First-principles data

When CuScSeTe [#160] (uniaxially strained by -3% along [11-20]) is calculated with LDA, the computed energy gap is 0.00 eV.
When Hf2Mo [#12] is calculated with r2SCAN, the computed energy gap is 0.00 eV.
When Zn3Se2Te [I-4m2] (+3% uniaxial strain along [100], other dimensions held) is calculated with HSE06, the computed energy gap is 1.82 eV.
We ran PBEsol on MgCdY6Si4 [#123] and found that its computed energy gap is 0.00 eV.
We ran PBEsol+SOC on Li5RhO4 [#12] and found that its computed energy gap is 0.00 eV.
We ran HSE06 on La2SbSe [#227] (+2.4% biaxial strain parallel to (001), zero out-of-plane strain) and found that its computed energy gap is 0.00 eV.
We ran PBEsol on Ta4MoSi3 [#140] and found that its computed energy gap is 0.00 eV.
When HfNiGe2 [#31] ((100) plane strained biaxially by -3%) is calculated with WC, the computed energy gap is 0.00 eV.
We ran GW (G₀W₀@PBE) on NaSrHfNbO6 [#216] and found that its computed energy gap is 3.85 eV.
We ran rMS-RPBEl on RuCo3Ni4Ge4 [P3m1] and found that its computed energy gap is 0.00 eV.
We ran HSE06 on InB3NP3 [Pm] (at 3 GPa) and found that its computed energy gap is 0.00 eV.
When ScI3 [P63/m] (started as P63/m) is calculated with HSE06+D3, the computed energy gap is 2.72 eV.
We ran HSE06 on ZrAuCuIn [#216] and found that its computed energy gap is 0.00 eV.
When Sr4Hf3O10 [#139] (at 15 GPa) is calculated with HSE06, the computed energy gap is 5.35 eV.
We ran HSE03 on ZrTiV3Pt [#160] and found that its computed energy gap is 0.00 eV.
We ran HSE03 on In2B2PAs3 [#8] (+1.5% biaxial strain parallel to (010), zero out-of-plane strain) and found that its computed energy gap is 0.27 eV.
When Y2AuPd3 [#99] (uniaxially strained by +0.5% along [100]) is calculated with HSE06, the computed energy gap is 0.00 eV.
We ran r2SCAN on Ti4AuC2As [#187] (uniaxially strained by +3% along [11-20]) and found that its computed energy gap is 0.00 eV.
We ran SCAN on gallium niobate [#12] (uniaxially strained by +0.75% along [100]) and found that its computed energy gap is 4.05 eV.
We ran PBEsol on Mg3As2O8 [#64] and found that its computed energy gap is 2.77 eV.
When V3Mo2Cr4 [#164] (at 15 GPa) is calculated with PBEsol, the computed energy gap is 0.00 eV.
When Li2BaNb2O7 [#139] is calculated with r2SCANh, the computed energy gap is 2.83 eV.
When mu-Nb7Ni6 is calculated with PBEsol, the computed energy gap is 0.00 eV.
In experiments on unstrained Li3TaO4 (C2/c), the smallest direct gap is 4.85 eV (diffuse reflectance). When beta-lithium orthotantalate (uniaxially strained by +1% along [001]) is calculated with HSE06, the computed energy gap is 6.24 eV.